{"formula": "periclase (magnesium oxide)", "case": "at a pressure of 6 GPa", "xc": "TPSS", "computed E_gap [eV]": 5.48, "measured": "MgO (Fm-3m) at ambient pressure: band gap = 7.77 eV (reflectance)"}
{"formula": "AlGaInN3", "sg": "Cm, #8", "case": "+1.2% isotropic strain within the (010) plane", "xc": "HSE06@PBE", "computed E_gap [eV]": 2.06}